DFT results

boron phosphide (#186), at a pressure of 10 GPa / r²SCAN+D4 (remark: without LO-TO splitting) / highest optical phonon frequency at Γ 867 cm^-1; vs measured: BP (zinc blende, F-43m) at ambient pressure: highest zone-centre phonon = 794 cm⁻¹ (300 K, Raman scattering)
Fe$_{2}$RuPd (#47) / PET-OMat-S (machine-learned potential) (remark: without LO-TO splitting) / highest optical phonon frequency at Γ 224 cm^-1
TiLi2Al (Fm-3m) / MACE-MPA-0 (machine-learned potential) (remark: without LO-TO splitting) / highest optical phonon frequency at Γ 435 cm^-1
IrAl3 (Pm-3m) / PBEsol (remark: without LO-TO splitting) / highest optical phonon frequency at Γ 375 cm^-1
Ce2SnO6 (P-3m1) / BLYP+U (remark: without LO-TO splitting) / highest optical phonon frequency at Γ 489 cm^-1
MnFeNi$_{6}$ (#123) / PET-OMat-S (machine-learned potential) (remark: without LO-TO splitting) / highest optical phonon frequency at Γ 286 cm^-1
NbNiSi$_{4}$ (#166) / PET-OMat-S (machine-learned potential) (remark: without LO-TO splitting) / highest optical phonon frequency at Γ 380 cm^-1
NaCl-type scandium antimonide, +1% axial strain in the [001] direction / LDA (remark: without LO-TO splitting) / highest optical phonon frequency at Γ 230 cm^-1
YAlPAs (R3m) / PET-OMat-S (machine-learned potential) (remark: without LO-TO splitting) / highest optical phonon frequency at Γ 331 cm^-1
cubic SrTiO3 (Pm-3m), +2% uniaxial strain along [110] / PET-MAD-S 1.6 (machine-learned potential) (remark: without LO-TO splitting) / highest optical phonon frequency at Γ 521 cm^-1; vs measured: unstrained SrTiO3 (cubic perovskite, Pm-3m): highest zone-centre phonon = 546.1 cm⁻¹ (single crystal, 300 K, FTIR reflectivity)
ordered Hg$_{0.5}$Zn$_{0.5}$SnO$_{3}$ (#146) / SevenNet-0 (machine-learned potential) (remark: without LO-TO splitting) / highest optical phonon frequency at Γ 564 cm^-1
TaNb2C3 (Immm) / PET-MAD-S 1.6 (machine-learned potential) (remark: without LO-TO splitting) / highest optical phonon frequency at Γ 585 cm^-1
InBAlN3 (P3m1) / PET-MAD-S 1.6 (machine-learned potential) (remark: without LO-TO splitting) / highest optical phonon frequency at Γ 1210 cm^-1
AgInPCl (P3m1), +1.5% biaxial strain in the (10-10) plane / PBE (remark: without LO-TO splitting) / highest optical phonon frequency at Γ 313 cm^-1
ordered Mg$_{0.5}$Zn$_{0.5}$O (#12) / PBE (remark: without LO-TO splitting) / highest optical phonon frequency at Γ 519 cm^-1
Zn2BTaAs4 (I-4) / PET-MAD-S 1.6 (machine-learned potential) (remark: without LO-TO splitting) / highest optical phonon frequency at Γ 545 cm^-1
ZnFeCr$_{4}$S$_{8}$ (#216) / MACE-MPA-0 (machine-learned potential) (remark: not the ground state; without LO-TO splitting) / highest optical phonon frequency at Γ 352 cm^-1
antimony telluride, freestanding sheet / PBEsol (remark: without LO-TO splitting) / highest optical phonon frequency at Γ 176 cm^-1
rock-salt niobium carbide, +2.4% biaxial strain parallel to (001) / MEAM (force field) (remark: without LO-TO splitting) / highest optical phonon frequency at Γ 576 cm^-1; vs measured: unstrained NbC (Fm-3m): zone-centre TO phonon = 17 THz (zone-centre optical mode, TO and LO not distinguished)
B20 ruthenium monosilicide / CHGNet 0.3.0 (machine-learned potential) (remark: without LO-TO splitting) / highest optical phonon frequency at Γ 233 cm^-1
Cd$_{5}$ZnS$_{5}$Se (#156) / Stillinger-Weber (force field) (remark: without LO-TO splitting) / highest optical phonon frequency at Γ 417 cm^-1
hcp yttrium / MACE-MPA-0 (machine-learned potential) (remark: without LO-TO splitting) / highest optical phonon frequency at Γ 105 cm^-1
ordered Mg$_{0.5}$Zn$_{0.5}$Se (#166), at a pressure of 1 GPa / LDA (remark: doubtful; without LO-TO splitting) / highest optical phonon frequency at Γ 286 cm^-1
ordered HgTe$_{0.25}$Se$_{0.75}$ (#215) / PET-OMAD-S (machine-learned potential) (remark: without LO-TO splitting) / highest optical phonon frequency at Γ 161 cm^-1
ordered InTe$_{0.5}$Se$_{0.5}$ (#160) / LDA (remark: without LO-TO splitting) / highest optical phonon frequency at Γ 214 cm^-1
ordered Sn$_{0.25}$Ge$_{0.25}$Si$_{0.5}$O$_{2}$ (#5) / SevenNet-0 (machine-learned potential) (remark: without LO-TO splitting) / highest optical phonon frequency at Γ 1050 cm^-1
HfMoN$_{2}$ (#187), -4.5% biaxial strain parallel to (0001) / PBE (remark: without LO-TO splitting) / highest optical phonon frequency at Γ 726 cm^-1
cubic strontium disilicide / r2SCAN (remark: without LO-TO splitting) / highest optical phonon frequency at Γ 410 cm^-1
Fe2PtNi9 (Cmmm) / PET-OMat-S (machine-learned potential) (remark: without LO-TO splitting) / highest optical phonon frequency at Γ 271 cm^-1
β-silicon nitride, at a pressure of 5 GPa / PBEsol (remark: without LO-TO splitting) / highest optical phonon frequency at Γ 1067 cm^-1; vs measured: Si3N4 (P63/m) at ambient pressure: highest zone-centre phonon = 1047 cm⁻¹ (Raman)
Au2Pb (Fd-3m), +2.4% biaxial strain in the (110) plane / LDA (remark: without LO-TO splitting) / highest optical phonon frequency at Γ 201 cm^-1
B1 chromium nitride / optB86b-vdW (remark: not the ground state; without LO-TO splitting) / highest optical phonon frequency at Γ 290 cm^-1; vs measured: CrN (Fm-3m): highest zone-centre phonon = 403 cm⁻¹ (film, 300 K, far-infrared ellipsometry)